First-principles data

[r²SCAN] tetragonal Ag2CuAsS4 (I-4), Hg_Ag (site 1 of 2), substitution level 1/8: a = 5.715 Å, cell length c = 10.42 Å, avg. dopant–NN distance (4 neighbors) = 2.576 Å, relative variation of the volume per atom = 1.383 %
[rVV10] Hf3ZrTaS10 (P3m1), V substituting for Hf (site 2 of 3), 1 in 9: a = 3.606 Å, cell length c = 29.19 Å, avg. dopant–NN distance (6 neighbors) = 2.453 Å, relative variation of the volume per atom = -1.372 %
[r²SCAN] CaPtSb (Pnma), As substituting for Sb, 12.5% As: a = 7.374 Å, b lattice parameter = 4.561 Å, cell length c = 7.857 Å, avg. dopant–NN distance (4 neighbors) = 2.661 Å, relative variation of the volume per atom = -1.424 %
[r²SCAN] Mg4Pt2InAl (P-6m2), Sn substituting for In, 1 in 4: a = 4.497 Å, cell length c = 8.542 Å, avg. dopant–NN distance (3 neighbors) = 2.571 Å, relative variation of the volume per atom = -0.057 %
[GGA-PBEsol] dicobalt germanide (Co2Ge), (100) thin film, slab thickness of about 7 Å: a = 3.769 Å, b lattice parameter = 7.129 Å, average nearest-neighbour interatomic distance = 2.313 Å, thickness t measured between outermost atomic centres = 6.244 Å
[r²SCAN] MgCuO2 (Cmme), Au substituting for Cu, 1 in 8: a = 6.110 Å, b lattice parameter = 8.298 Å, cell length c = 3.059 Å, avg. dopant–NN distance (4 neighbors) = 2.099 Å, relative variation of the volume per atom = 3.465 %
[r²SCAN] MgZnO2 (P-4m2): a = 3.232 Å, cell length c = 9.052 Å
[r²SCAN] ScHfPt4Si2 (Amm2), Ge substituting for Si (next to 3 Hf and 6 Pt), 25% Ge: a = 6.939 Å, b lattice parameter = 3.794 Å, cell length c = 9.762 Å, avg. dopant–NN distance (9 neighbors) = 2.633 Å, relative variation of the volume per atom = 1.157 %
[r²SCAN] tetragonal TlInTe2 (I4/mcm), Sn substituting for In, 12.5% Sn: a = 8.646 Å, cell length c = 7.308 Å, avg. dopant–NN distance (4 neighbors) = 2.916 Å, relative variation of the volume per atom = 0.089 %
[r2SCAN+rVV10] 1T-TiTe2 (P-3m1), Ge substituting for Ti, 11.1% Ge: a = 3.837 Å, cell length c = 6.498 Å, avg. dopant–NN distance (6 neighbors) = 2.830 Å, relative variation of the volume per atom = 1.308 %
[r²SCAN] orthorhombic LiLaGe2 (Pnma): a = 7.892 Å, b lattice parameter = 4.014 Å, cell length c = 10.92 Å; vs lab value: a = 7.84 Å (single crystal, 200 K, single-crystal X-ray diffraction, on the paper's own axes)
[r²SCAN] HfZrTiPd4As4 (Pm): a = 6.506 Å, b lattice parameter = 3.871 Å, cell length c = 7.667 Å
[r2SCAN+D3(BJ)] monoclinic ZrTiSe3Te (Pm), As_Te (next to 2 Ti and 1 Zr), substitution level 1/4: a = 6.402 Å, b lattice parameter = 3.694 Å, cell length c = 12.42 Å, avg. dopant–NN distance (3 neighbors) = 2.595 Å, relative variation of the volume per atom = -2.038 %
[r²SCAN] tetragonal ZrIrRhIn (I-4m2), Co_Ir, substitution level 1/8: a = 4.349 Å, cell length c = 7.141 Å, avg. dopant–NN distance (12 neighbors) = 2.877 Å, relative variation of the volume per atom = -0.626 %
[r²SCAN] MgZnBi, Sb_Bi in a sheet, substitution level 1/8: a = 4.741 Å, thickness t measured between outermost atomic centres = 4.673 Å, avg. dopant–NN distance (7 neighbors) = 2.967 Å, relative variation of the area per atom = -0.089 %
[r²SCAN] Sc2Co3Ga (R-3m): a = 5.002 Å, cell length c = 11.51 Å
[r²SCAN] trigonal Al3B3As4Sb2 (P3m1): a = 3.812 Å, cell length c = 19.10 Å
[r²SCAN] In3Al2Sb5 (I-4m2): a = 4.527 Å, cell length c = 32.01 Å
[r2SCAN+D3(BJ)] HfZrS2Se2 (P3m1): a = 3.713 Å, cell length c = 24.10 Å
[HSE] tetragonal BZO (BaZrO3) (I4/mcm), Si_O (4-fold site), substitution level 1/24: a = 6.035 Å, cell length c = 8.394 Å, avg. dopant–NN distance (2 neighbors) = 2.513 Å, relative variation of the volume per atom = 3.749 %
[r²SCAN] zinc-blende magnesium selenide (F-43m), Ni_Mg, substitution level 1/27: a = 5.931 Å, avg. dopant–NN distance (4 neighbors) = 2.434 Å, relative variation of the volume per atom = -0.795 %
[rev-vdW-DF2] rhombohedral SnInSbTe4 (R3m): a = 4.361 Å, cell length c = 40.57 Å, ρ = 6.454 g/cc, average nearest-neighbour interatomic distance = 3.049 Å, average layer spacing d_avg = 13.52 Å
[r²SCAN] trigonal HfTa2Nb3C6 (P3m1), N_C (site 5 of 6), substitution level 1/24: a = 3.180 Å, cell length c = 15.59 Å, avg. dopant–NN distance (6 neighbors) = 2.304 Å, relative variation of the volume per atom = -0.113 %
[HSE] orthorhombic Cu2SiS3 (Cmc2_1): a = 6.424 Å, b lattice parameter = 11.01 Å, cell length c = 6.059 Å; vs lab value: a = 3.684, c = 6.004 Å (high-temperature form, 298 K, on the paper's own axes)
[r²SCAN] scheelite-type barium molybdate(VI), Ga_Mo, substitution level 1/8: a = 5.622 Å, cell length c = 12.79 Å, avg. dopant–NN distance (4 neighbors) = 1.838 Å, relative variation of the volume per atom = 0.454 %
[HSE] monoclinic AuGaS2 (Cc), Ge_Ga, substitution level 1/8: a = 8.615 Å, b lattice parameter = 8.792 Å, cell length c = 6.396 Å, avg. dopant–NN distance (4 neighbors) = 2.439 Å, relative variation of the volume per atom = 1.370 %
[r2SCAN+D3(BJ)] trigonal zirconium(IV) molybdate (ZrMo2O8) (P-3m1), Zn_Mo, dopant: Zn, 25%: a = 6.009 Å, cell length c = 4.959 Å, avg. dopant–NN distance (4 neighbors) = 2.001 Å, relative variation of the volume per atom = -11.08 %
[r²SCAN] trigonal In2Al4As3Sb3 (P3m1), Sn_Sb (site 3 of 3), substitution level 1/12: a = 4.271 Å, cell length c = 21.17 Å, avg. dopant–NN distance (4 neighbors) = 2.709 Å, relative variation of the volume per atom = -0.175 %
[r²SCAN] tetragonal Ca3LaSn12 (P4/mmm): a = 4.760 Å, cell length c = 18.95 Å
[r²SCAN] orthorhombic In4NP3 (Amm2), Si_In (next to 4 P), substitution level 1/16: a = 3.987 Å, b lattice parameter = 8.011 Å, cell length c = 11.29 Å, avg. dopant–NN distance (4 neighbors) = 2.247 Å, relative variation of the volume per atom = -1.884 %
[r²SCAN] tetragonal TiNb7 (I4/mmm): a = 4.660 Å, cell length c = 13.18 Å, ρ = 8.099 g/cc, average nearest-neighbour interatomic distance = 2.834 Å, minimum interatomic distance = 2.825 Å
[r²SCAN] Y2PdAg (Fm-3m), Pb substituting for Ag, 12.5% Pb: a = 7.149 Å, avg. dopant–NN distance (8 neighbors) = 3.173 Å, relative variation of the volume per atom = 1.401 %